Calculated properties

Formula	Space group	experimental value	Functional	Volume [A^3/atom]
La5Au2	C2/c	-	r2SCAN	33
zinc-blende CdTe	F-43m	volume 34.01 Å³/atom (diffraction)	r2SCANh	35
Zr2CoAl8	P4/mmm, no. 123	-	r2SCAN	16
HfMoSi	Pnma, no. 62	-	r2SCAN	16
Ag2BeSiTe4	I-42m, no. 121	-	HSE06	28
beta-germanium(IV) selenide	P21/c, no. 14	-	r2SCAN+D4	30
ordered AgAlSe0.5S1.5	C2, no. 5	-	B3LYP	23
Ge2SiAs3	P-3m1	-	r2SCAN+rVV10	19
cadmium orthosilicate (Cd2SiO4)	Pnma, no. 62	-	HSE06	13
CaAgIn4	Cmcm, no. 63	-	r2SCAN	25
LiLa2FeO6	R-3, no. 148	-	r2SCAN	11
RuAs4	C2/m	-	r2SCAN	20